According to DFT (PBEsol), Cs2Pb2BrCl5 in Cm has a volume per atom of 33.8 Å³ per atom.
At the SCAN level, cubic TiMnRhPb in F4̄3m shows a volume per atom of 15.3 Å³ per atom.
At the r2SCAN meta-GGA level, orthorhombic GaAl₂N₃ in Imm2 shows a volume per atom of 10.7 Å³ per atom.
At the SCAN level, Cu3Au-type MnPt₃ (+1% (111) biaxial strain) shows a volume per atom of 14.6 Å³ per atom. Experiment gives unstrained MnPt3 (Pm-3m) a volume of 14.83 Å³/atom (diffraction).
At the r2SCAN meta-GGA level, trigonal SrMgSbH in P3m1 shows a volume per atom of 23.7 Å³ per atom.
According to N12, tetragonal InGaAl₂N₄ in P4̄2m (pressurized to 2.5 GPa) has a volume per atom of 11.4 Å³ per atom.
At the DFT (PBEsol) level, tetragonal HfTi₂InC in P4/mmm shows a volume per atom of 15.9 Å³ per atom.
At the HSE06 hybrid DFT level, Ti8Hg in I4/mmm shows a volume per atom of 17.5 Å³ per atom.
According to vdW-DF2, tetragonal Ag₂HgSnTe₄ in I4̄2m has a volume per atom of 38.7 Å³ per atom.
At the rVV10 level, monoclinic HfSnSe₂Te₂ in Pm shows a volume per atom of 30.5 Å³ per atom.
At the DFT (PBEsol) level, Mg2PtPd in P4/mmm shows a volume per atom of 15.4 Å³ per atom.
According to PET-OMat-S (machine-learned potential), orthorhombic CaZnGe in Cmcm has a volume per atom of 21.8 Å³ per atom.